Simulation summary

* ordered Ga0.5Al0.5P0.5Sb0.5 [Pmm2]: PW91 (remark: doubtful: the gap is so narrow that the bands may be inverted) hole effective mass (harmonic mean over directions) 0.158 m_e
* FeB-type TiSi [Pnma], (010) biaxial strain, ε = +3%: MACE-MPA-0 (machine-learned potential) strain energy E_s 19.25 meV per atom, average in-plane normal stress (+ tensile, − compressive) 6.555 GPa
* In2Ge2O7 [Fd-3m]: MACE-MPA-0 (machine-learned potential) mean atomic volume 11 A^3/atom; vs observed: In2Ge2O7 (C2/m): volume 12.54 Å³/atom (diffraction)
* Ca3SiTe [P-6m2]: HSE06+D3(BJ)-ATM calculated minimum direct band gap 1.048 eV